| Crystal | Space group | Case | experiment | Method | Remark | Result |
|---|---|---|---|---|---|---|
| Sr2HfFeO6 | Fm-3m | - | - | DFT-LDA | - | net moment 0.20 μB/atom |
| C₄H₅ClN₂O₄ | No. 14 | - | - | r2SCAN+D3(BJ) | doubtful | mean electron mass 6.31 m_e |
| Cu5Al4 | I4/mmm | -3% uniaxial strain along [100], other dimensions held | - | EAM (force field) | - | energy relative to the unstrained cell 11.19 meV/atom; uniaxial stress, positive in tension -9.737 GPa |
| Zn₂SeO | No. 115 | - | - | HSE | - | calculated band gap 1.46 eV |
| InCuAg₂S₄ | No. 42 | - | - | HSE | - | density of states within about 0.4 eV of the Fermi level 0.498 states/eV per atom |
| La₄SbTe₃ | No. 65 | - | - | GGA-PBEsol | - | volume 32.9 Å³/atom |
| vacancy-ordered double perovskite Cs2TeBr6 | Fm-3m | - | - | r²SCAN | - | mean electron mass 0.46 m_e |
| Ti2NbWC3 | Cm | - | - | PET-MAD-S 1.6 (machine-learned potential) | - | volume 11.6 Å³/atom |
| B8 MgTe | - | - | MgTe (P63mc): volume 32.42 Å³/atom (diffraction) | r²SCAN | - | volume 26.3 Å³/atom |
| Fe₆BP₂ | No. 189 | spin-polarized, FM | - | r²SCAN | - | volume 10.4 Å³/atom |
| Sr3LaRuZnO8 | Amm2 | -1.6% biaxial strain in the (100) plane | - | HSE | - | net moment 0.21 μB/atom |
| NiBaS₂O₈ | No. 148 | - | - | PBE0 | - | onset of strong absorption (10 per μm) 7.827 eV; reflectance at 589 nm 5.553 %; refractive index at 589 nm 1.617; extinction coefficient at 589 nm 0.000; refractive index at 193 nm 1.737; extinction coefficient at 193 nm 0.000 |
| Zn₂Pd₅Cd | No. 139 | - | - | r²SCAN | - | lattice constant a 6.293 Å; lattice constant c 6.107 Å; density 10.65 g/cm³; mean distance to the nearest neighbour 2.698 Å |
| ordered In₂S₀.₅Se₂.₅ | No. 12 | - | - | GGA-PBEsol | - | energy of formation -0.45 eV/atom |
| ordered Ti₀.₂₅Zr₀.₇₅Ni | No. 47 | - | - | PET-OMat-S (machine-learned potential) | - | shear modulus (Hill average) 14.14 GPa; Young's modulus (Hill average) 40.97 GPa; Poisson's ratio (Hill average) 0.448; longitudinal speed of sound in a polycrystal 4.545 km/s; transverse speed of sound in a polycrystal 1.391 km/s; elastic Debye temperature 188.1 K |
| Mg₂SrP₂O₈ | No. 147 | - | - | MACE-MPA-0 (machine-learned potential) | - | elastic constant C44 24.89 GPa; Poisson's ratio (Hill average) 0.327; longitudinal speed of sound in a polycrystal 6.209 km/s; transverse speed of sound in a polycrystal 3.152 km/s; elastic Debye temperature 428.6 K |
| high quartz (SiO₂) | - | - | volume 13.23 Å³/atom (diffraction) | r²SCAN | - | volume 13.7 Å³/atom |
| cubic PbZrO3 | Pm-3m | - | - | HSE | - | calculated smallest direct gap 3.502 eV; median energy of the optical transitions 7.050 eV |
| Co₄HfSc₃ | No. 47 | - | - | GGA-PBEsol | - | volume 14.7 Å³/atom |
| CaHgSn | P63/mmc | on the lattice of CaZnSn | - | HSE | - | density of states within about 0.2 eV of the Fermi level 0.260 states/eV per atom |
| Ba2CaAu | Pmmn | - | - | r²SCAN | - | lattice constant b 11.32 Å; lattice constant c 7.447 Å; density 4.735 g/cm³; mean distance to the nearest neighbour 3.168 Å |
| Si₃Ge₄ | No. 12 | 2 GPa | - | vdW-DF | - | calculated smallest direct gap 1.208 eV |
| PtCrF₆ | No. 2 | ferromagnetic (001) planes stacked antiferromagnetically | - | HISS | - | calculated band gap 3.91 eV |
| MgZn5Se2Te4 | P3m1 | - | - | DD-RSH-CAM | - | calculated band gap 1.91 eV |